DFT results

AlSbSiO6 in Pna21 by r2SCAN+rVV10 => magnetization M 0.00 Bohr magnetons per atom
AuPdGd2Se5 in P-1, No. 2 by PET-OMat, harmonic, on a structure that the potential relaxed and DFT didn't => wavenumber of the lowest-lying q = 0 optical phonon computed with an ML potential (negative for an unstable mode) 6 1/cm, ω_max(Γ) (MLIP, no LO-TO splitting) 254 1/cm, MLIP-predicted frequency of the softest cell-doubling mode (negative for an unstable mode) 3 1/cm, most negative phonon frequency (MLIP, 0 if no imaginary modes) 0 1/cm, highest phonon wavenumber calculated with a machine-learning force field 254 1/cm, ⟨ω_ph⟩ (ML potential) 125 1/cm
MnLaAsTe in Pmmn, No. 59 by r2SCAN+rVV10 => volume 27.5 Å³/atom
Re3WC4 in P-6m2, No. 187 by DFT-r2SCAN => K_0 422 GPa
In3Te4Br in Pna21 by r2SCAN+rVV10 => K_0 19 GPa
CaCuMgVSe4 in P1 by DFT-r2SCAN => enthalpy of formation -1.23 eV per atom
LiMn2NbO6 in Pbcn by a learned potential, on a structure that the potential relaxed and DFT didn't => equilibrium volume V_0 from ML force field relaxation only (no DFT relaxation) 10.84 Å³/atom, formation energy from a machine-learning potential on its own relaxed structure without DFT relaxation -2.333 eV per atom, MLP-predicted formation energy with respect to competing phases for a structure relaxed by the MLP only, without DFT 90 meV per atom
Nb3Ti2C in I4/mmm, No. 139 by DFT-r2SCAN => volume 16.0 Å³/atom
NbAl12 in Im-3 by DFT-r2SCAN => magnetization M 0.00 Bohr magnetons per atom
Zr3Hf4N in P6322, No. 182 by DFT-r2SCAN => density of states at the Fermi level 0.65 per eV per atom
Ti2Hf in P6/mmm, No. 191, (0001) facet by DFT-r2SCAN => E_surf 2.17 J m-2
PtBiO4 in P2/c, No. 13 by r2SCAN+rVV10 => enthalpy of formation -0.86 eV per atom
RbPO3 in C2/c, No. 15, (001) facet by DFT-r2SCAN => E_surf 0.10 J m-2
Mg3CuSbF5 in P21, No. 4 by r2SCAN+rVV10 => volume 13.2 Å³/atom
Fe2Zn3Ba4Si3O16 in P21, No. 4 by DFT-r2SCAN => rigidity modulus 35 GPa, elastic modulus (E) 92 GPa
Ru2FeMnSc2 in Ama2, No. 40, (211) facet by DFT-r2SCAN => E_surf 1.99 J m-2
FeNaO3 in R-3c, No. 167 by DFT-r2SCAN => volume 10.1 Å³/atom
Al2FeB2 in P4/mbm, No. 127 by DFT-r2SCAN => volume 9.5 Å³/atom
MgGeO3 in P-1, No. 2, nonmagnetic calculation by DFT-r2SCAN => volume 12.6 Å³/atom [experimental value: MgGeO3 (C2/c): volume 10.88 Å³/atom (293 K, diffraction)]
Fe2BaGeSe6 in P-1, No. 2 by DFT-r2SCAN => magnetization M 0.00 Bohr magnetons per atom
Fe5Si3 in Pbam, No. 55 by DFT-r2SCAN => volume 11.2 Å³/atom [experimental value: Fe5Si3 (P63/mcm): volume 11.58 Å³/atom (diffraction)]
Sn2NiTe3 in Cm, No. 8 by r2SCAN+rVV10 => magnetization M 0.00 Bohr magnetons per atom
Ba3Sn3Bi4 in Cmmm by DFT-r2SCAN => enthalpy of formation -0.56 eV per atom
NbZrAg3S5 in P3, No. 143, nonmagnetic calculation by r2SCAN+rVV10 => volume 21.2 Å³/atom
NaFePd6 in Fm-3m by DFT-r2SCAN => maximum local magnetic moment 3.54 μB, net magnetization 0.50 T, magnitude of the spin polarization at the Fermi level 39 %, E(lowest non-FM order) − E(FM) 86 meV per magnetic atom
VMgO2 in C2/m, No. 12 by r2SCAN+U => maximum local magnetic moment 2.15 μB, net magnetization 0.00 T, E(lowest non-FM order) − E(FM) -387 meV per magnetic atom
SnCaO3 in R3c, No. 161 by DFT-r2SCAN => density 5.43 g/cm³, atomization energy per atom 5.25 eV per atom [experimental value: SnCaO3 (perovskite type, Pnma): density 5.572 g/cm³ (X-ray cell volume)]
Tl5Pd14CoBH4 in P4/m, No. 83 by DFT-r2SCAN => K_0 145 GPa
Cu7MnTi8 in P4mm, No. 99, double counting: fixed, bands: pbesol, kelvin: 600 by PBEsol+DMFT at 600 K with a fixed double counting, paramagnetic => PM-state E_gap (DMFT) 0.0 eV, long-time μ_loc (DMFT) 2.88 μB, instantaneous local moment (DFT+DMFT) 3.17 μB
VNi3O5 in P21/m, No. 11 by r2SCAN+U => density 5.69 g/cm³, energy relative to competing phases 18 meV per atom
La2SiN2S2 in P21, No. 4 by r2SCAN+rVV10 => density 4.55 g/cm³, energy relative to competing phases 247 meV per atom, atomization energy per atom 5.96 eV per atom
ZrRu2O5 in Pmn21 by DFT-r2SCAN => maximum local magnetic moment 0.94 μB, net magnetization 0.00 T, magnitude of the spin polarization at the Fermi level 0.00 %